At the DFT-PBEsol level, CaZnTe2 (R-3m) shows a volume of 26.9 Å³ per atom.
Measurements on NiWO4 (P2/c) find an ordered moment of 2.25 μB (single crystal, for Ni, single-crystal neutron diffraction). According to mBJ, monoclinic NiWO4 (spins ferromagnetic) has a largest spin moment on one atom of 1.798 μB.
According to mBJ, cubic perovskite BaZrO3 (+2.25% uniaxial strain along [001], other dimensions held) (remark: doubtful) has a hole mass (harmonic mean over directions) of 1.553 m_e.
According to DFT (LDA), calcite-type FeBO3 (no spin) (remark: doubtful: it includes the strain energy of another functional's geometry) has an energy relative to the ferromagnetic start of -454.9 meV per Fe atom.
According to rSCAN, LuRu3B2 (P6/mmm) (-1.5% biaxial strain in the (0001) plane) has a density of states within about 0.2 eV of the Fermi level of 0.585 states/eV per atom.
According to PET-OMat-S (machine-learned potential), Na2TaNbO6 (P4/mmm) has a volume of 12.7 Å³ per atom.
At the WC level, rhombohedral BaPbH6 (R-3m) (remark: doubtful: it includes the strain energy of another functional's geometry) shows a formation energy of 0.13 eV per atom.
At the HSE06@PBE level, trigonal ordered GaSe0.75S0.25 (P3m1) (+1% biaxial strain in the (0001) plane) shows a calculated smallest direct gap of 1.379 eV.
At the DFT-PBEsol level, TiTaO4 (P-421m) (-1.5% biaxial strain in the (001) plane) shows a density of states within about 0.4 eV of the Fermi level of 0.525 states/eV per atom, a spin polarisation near the Fermi level of 44.68 %, a largest spin moment on one atom of 0.536 μB, an energy relative to the unstrained cell of 6.131 meV/atom and a mean in-plane stress, positive in tension of -5.664 GPa.
According to DFT-PBEsol, hexagonal Au2AlSn (P-6m2) (-0.75% uniaxial strain along [0001]) has a lowest optical phonon at the zone centre (negative if imaginary) of 46.69 cm⁻¹.
According to DFT-PBEsol, cubic RbLaTiNbO6 (F-43m) (on the lattice of KLaTiNbO6) has a density of states within about 0.2 eV of the Fermi level of 0.209 states/eV per atom.
At the PET-OMat-S (machine-learned potential) level, Hf3N2 (R3m) shows a formation energy of -1.42 eV per atom.